Within DFT-PBE, WTi<sub>4</sub>C<sub>5</sub> [R-3m] is found to have a DOS within ~0.2 eV of E<sub>F</sub> of 0.241 states/eV per atom.
Within PET-MAD-S 1.6+D3(BJ) (machine-learned potential), YCuTe2 [P3m1] (+2.4% biaxial strain in the (10-10) plane, other dimensions held) (remark: without LO-TO splitting) is found to have a highest phonon wavenumber at q = 0 (without LO–TO splitting) of 183 cm⁻¹.
Within Tersoff (force field), Ge2Si [Imm2] is found to have a lowest zone-centre optic mode frequency (negative when imaginary) of 141.2 cm⁻¹.
zinc blende BP [F-43m] (-4.5% [111] uniaxial strain) was studied in GFN1-xTB (tight binding), where its cell volume per atom equals 12 Å³/atom. In the lab, unstrained BP (F-43m) shows a volume of 11.77 Å³/atom (diffraction).
Within DFT-PBE, HgTe [P3221] is found to have a C<sub>44</sub> of 11.54 GPa, a polycrystalline P-wave velocity of 1.601 km s⁻¹, a transverse acoustic velocity v<sub>T</sub> in polycrystalline form of 0.970 km s⁻¹ and a Debye temperature from elastic wave velocities of 98.72 K. Measurements on HgTe (F-43m) find a longitudinal speed of sound of 2.76 km/s (298 K). Measurements on HgTe (zinc blende, F-43m) find a Debye temperature of 142 K (from elastic constants).
Within PET-OMat-S (machine-learned potential), ordered SnS<sub>0.5</sub>Se<sub>0.5</sub> [Pmm2] is found to have a formation energy from the elements of -0.4 eV atom⁻¹.
CsCl-type CoAl was studied in DFT-PBEsol, where its formation energy from the elements equals -0.6 eV atom⁻¹. When CoAl (Pm-3m) is measured, the formation enthalpy is -26.4 kcal/mol (298 K).
NaLiFe<sub>2</sub>P<sub>2</sub> [P4mm] was studied in DFT-PBE, where its DOS within ~0.2 eV of E<sub>F</sub> equals 0.444 states/eV per atom.
Within Tersoff (force field), cubic diamond (C) (+3% [001] uniaxial strain) is found to have a cell volume per atom of 6 Å³/atom. In experiments on unstrained C (Fd-3m), the volume is 5.67 Å³/atom (313 K, diffraction).
Within PBE+U, FeGe<sub>2</sub>V<sub>2</sub>O<sub>8</sub> [P2<sub>1</sub>/c] is found to have a maximum local spin moment of 3.730 μB.
Within GFN1-xTB (tight binding), CuPt-ordered GaP<sub>0.5</sub>As<sub>0.5</sub> [R3m] (+1.5% [11-20] uniaxial strain, lateral dimensions fixed) (remark: without LO-TO splitting) is found to have a highest phonon wavenumber at q = 0 (without LO–TO splitting) of 299 cm⁻¹.
InAl<sub>3</sub>N<sub>2</sub>P<sub>2</sub> [Pm] was studied in DFT-PBE, where its average distance from the In site to its 2 nearest neighbors equals 2.221 Å.
Within hybrid DFT (HSE06), Li<sub>5</sub>PS<sub>4</sub>Cl<sub>2</sub> [Amm2] (+1.5% [010] uniaxial strain, lateral dimensions fixed) is found to have a theoretical band gap E<sub>g</sub> of 4.0 eV.
ordered Sn<sub>0.625</sub>Ge<sub>0.375</sub>O [Cm] was studied in rev-vdW-DF2 (remark: doubtful: the cell's symmetry or starting geometry may have kept it from a lower structure), where its formation energy from the elements equals -1.3 eV atom⁻¹.
PbTi<sub>2</sub>GeO<sub>6</sub> [P4mm] was studied in DFT (r2SCAN), where its cell volume per atom equals 13 Å³/atom.
Within DFT-PBEsol, PtCu<sub>2</sub>Al<sub>3</sub> [Fmm2] is found to have a cell volume per atom of 14 Å³/atom.